{"compound": "WRe", "space_group": "#65", "system": "-2% (100) biaxial strain", "method": "r2SCAN", "remark": "doubtful: differences from other cells or methods may come from unequal k-meshes, smearings or other settings; without LO-TO splitting", "highest zone-center phonon frequency [cm-1]": 215}
{"compound": "rhombohedral Sb", "space_group": "#166", "system": "+2% biaxial strain parallel to (0001), zero out-of-plane strain", "measured": "unstrained Sb (A7 (Sb-I), R-3m): highest zone-centre phonon = 149.8 cm⁻¹ (300 K, Raman spectroscopy)", "method": "PBE", "remark": "without LO-TO splitting", "highest zone-center phonon frequency [cm-1]": 141}
{"compound": "AgAu₃Se₂", "space_group": "#166", "method": "PBE", "remark": "without LO-TO splitting", "highest zone-center phonon frequency [cm-1]": 148}
{"compound": "rhombohedral GeTe", "system": "+1.5% uniaxial deformation along [112̄0], cell otherwise fixed", "measured": "unstrained GeTe (rhombohedral, R3m): highest zone-centre phonon = 122 cm⁻¹ (A1 mode, Raman)", "method": "PBEsol", "remark": "without LO-TO splitting", "highest zone-center phonon frequency [cm-1]": 119}